rhombohedral Sb2Te3 (R-3m): theory against experiment

Lattice thermal conductivity at 300 K: calculated: r2SCAN+rVV10 1.6 W/(m K); Boltzmann equation in r2SCAN+rVV10 1.61 W/(m K); Boltzmann equation in r2SCAN+D4 1.49 W/(m K); Boltzmann equation in the hybrid HSE06+D3, by the Boltzmann equation in HSE06 2.05 W/(m K) | measured: 1.63 W/(m K) (thermal conductivity, 300 K, p-type)
Cohesive energy: calculated: RPA, on the r2SCAN+rVV10 structure 2.54 eV/atom; r2SCAN+rVV10 2.75 eV/atom; PBE 2.66 eV/atom; r2SCAN 2.51 eV/atom; AFQMC, on the r2SCAN+rVV10 structure 2.71 eV/atom | measured: 2.53 eV per atom (heats of formation)
Debye temperature: calculated: rVV10 180 K; r2SCANh 148 K; revPBE+D3 207 K; PBE 131 K; LDA 204 K; BEEF-vdW 112 K; PBEsol 193 K; OFR2 149 K; r2SCAN 129 K; optB86b-vdW 184 K; vdW-DF3-opt2 187 K; HSE06+D3 220 K; PBE0 132 K; r2SCAN0 148 K | measured: 160 K (trigonal, 80 K); 157 K
Formation energy: calculated: PBEsol -0.121 eV/atom; vdW-DF-cx -0.116 eV/atom; r2SCAN+rVV10 -0.134 eV/atom; PBE -0.127 eV/atom; optB86b-vdW -0.119 eV/atom; PET-OMat (a learned potential that was trained on PBE), at its own relaxed structure and not DFT's -0.137 eV/atom; LDA -0.117 eV/atom; rev-vdW-DF2 -0.118 eV/atom; HSE06 -0.123 eV/atom; PET-OMATPES (a learned potential that was trained on r2SCAN), at its own relaxed structure and not DFT's -0.155 eV/atom; MS2 -0.112 eV/atom; r2SCAN0 -0.109 eV/atom; HSE06+D3 -0.128 eV/atom; PBE0 -0.116 eV/atom | measured: -56.5 kJ/mol, or -0.117 eV/atom (formation enthalpy, rhombohedral, 298 K); -59.05 kJ/mol, or -0.1224 eV/atom (formation enthalpy, powder, 298 K, EMF with glycerol electrolyte); -56.49 kJ/mol, or -0.1171 eV/atom (formation enthalpy, 273 K, metal solution calorimetry); -13.9 kcal/mol, or -0.121 eV/atom (formation enthalpy, 298 K, EMF)
Bulk modulus: calculated: BEEF-vdW 11.4 GPa; PBE0 16.1 GPa; PBE 16.3 GPa; r2SCAN+D3 30.4 GPa; vdW-DF-cx 38.8 GPa; r2SCAN 21.4 GPa; r2SCAN0, Reuss's bound, as under hydrostatic pressure 16.3 GPa; HSEsol, Reuss's bound, as under hydrostatic pressure 28.2 GPa; rVV10 34.6 GPa; PBEsol 37.4 GPa; r2SCAN0 21.6 GPa; vdW-DF2 20.6 GPa; MS2, Reuss's bound, as under hydrostatic pressure 1.8 GPa; r2SCAN+U+rVV10 31 GPa | measured: 30.2 GPa (powder, high-pressure X-ray diffraction); 44.8 GPa (single crystal); 36.1 GPa (alpha, rhombohedral, powder, equation of state from earlier experiments)
Young's modulus: calculated: r2SCAN0 32.3 GPa; r2SCAN 36 GPa; r2SCAN+D4 46 GPa; SCAN 27.9 GPa; optB86b-vdW 54.7 GPa; vdW-DF2 31.2 GPa; r2SCAN+U+rVV10 50 GPa; LDA 68.6 GPa; vdW-DF-cx 60.2 GPa; PBEsol 60.3 GPa; PBE0 25.5 GPa; PBE 29.3 GPa; HSEsol 49.8 GPa; r2SCANh 32.2 GPa | measured: 45 GPa (polycrystal, 300 K, resonant ultrasound)